Calculated properties

TaVO₄ in I4₁md was studied in DFT-PBEsol, where its near-Fermi-level density of states (DOS, window half-width ≈ 0.4 eV) equals 0.353 states/eV per atom, its spin polarization near the Fermi level equals 92.46 % and its highest spin moment of any atom equals 1.734 μB. As measured, SiC (R3m) has a volume of 10.34 Å³/atom (diffraction). SiC in Amm2 was studied in Tersoff (force field), where its cell volume per atom equals 10.8 Å³ per atom. Within DFT (LDA), Ru₃Co in Imm2 (uniaxially strained by -3% along [010]) is found to have a near-Fermi-level density of states (DOS, window half-width ≈ 0.2 eV) of 1.081 states/eV per atom, a ⟨v_F⟩ of 3.778 10⁵ m/s, a spin polarization near the Fermi level of 5.04 % and a highest spin moment of any atom of 0.328 μB. In₂SeS in R3m was studied in PET-MAD-S 1.6+D3(BJ) (machine-learned potential), where its cell volume per atom equals 27.8 Å³ per atom. Within DFT-PBE, MgY2GeS6 in P-6m2 (at 8 GPa) is found to have a near-Fermi-level density of states (DOS, window half-width ≈ 0.2 eV) of 0.278 states/eV per atom. Within PBE0, MgSnO₃ in C2/m is found to have a calculated lowest direct bandgap of 4.439 eV. natrite (Na₂CO₃) (biaxially strained by +2% in the (010) plane) was studied in DFT-PBEsol, where its total energy per atom referenced to zero strain equals 1.899 meV atom⁻¹ and its half-trace of the in-plane stress tensor (compression negative) equals 1.520 GPa. Within DFT-HSE06, Rb2Bi3 in Fmmm is found to have a calculated energy gap of 0.00 eV. Within DFT (LDA), Bi₂S₃ in R3̄m (remark: without LO-TO splitting) is found to have a highest Γ-point phonon frequency of 272 cm-1. CoPtCu in P3m1 (biaxially strained by +1.6% in the (0001) plane) was studied in DFT-PBE, where its magnetization M equals 0.64 μB/atom. Within SevenNet-0+D3(BJ) (machine-learned potential), Rb₂K₃Cl₅ in C2/m (biaxially strained by -2% in the (001) plane) is found to have a total energy per atom referenced to zero strain of 2.140 meV atom⁻¹ and a half-trace of the in-plane stress tensor (compression negative) of -0.582 GPa. Within PET-OMat-S (machine-learned potential), AgCuPtSn in F4̄3m is found to have a lowest ω_opt(Γ) (< 0 if imaginary) of 91.44 cm-1. Within EAM (force field), Ti₃Mo₃Cu₇ in R3m is found to have a cell volume per atom of 14.1 Å³ per atom. Sr₂OCl₂ in Cmmm (pressurized to 6 GPa) was studied in revPBE, where its cell volume per atom equals 22.2 Å³ per atom. Zr₂Nb₃CN₄ in Immm (biaxially strained by -3% in the (001) plane) was studied in optB88-vdW (remark: doubtful: the k-mesh, or the interpolation on it, may be too coarse), where its near-Fermi-level density of states (DOS, window half-width ≈ 0.2 eV) equals 0.381 states/eV per atom. Within DFT-PBEsol, an ultrathin sheet of BaBrI (remark: doubtful) is found to have an ionization potential (IP) of 7.15 eV.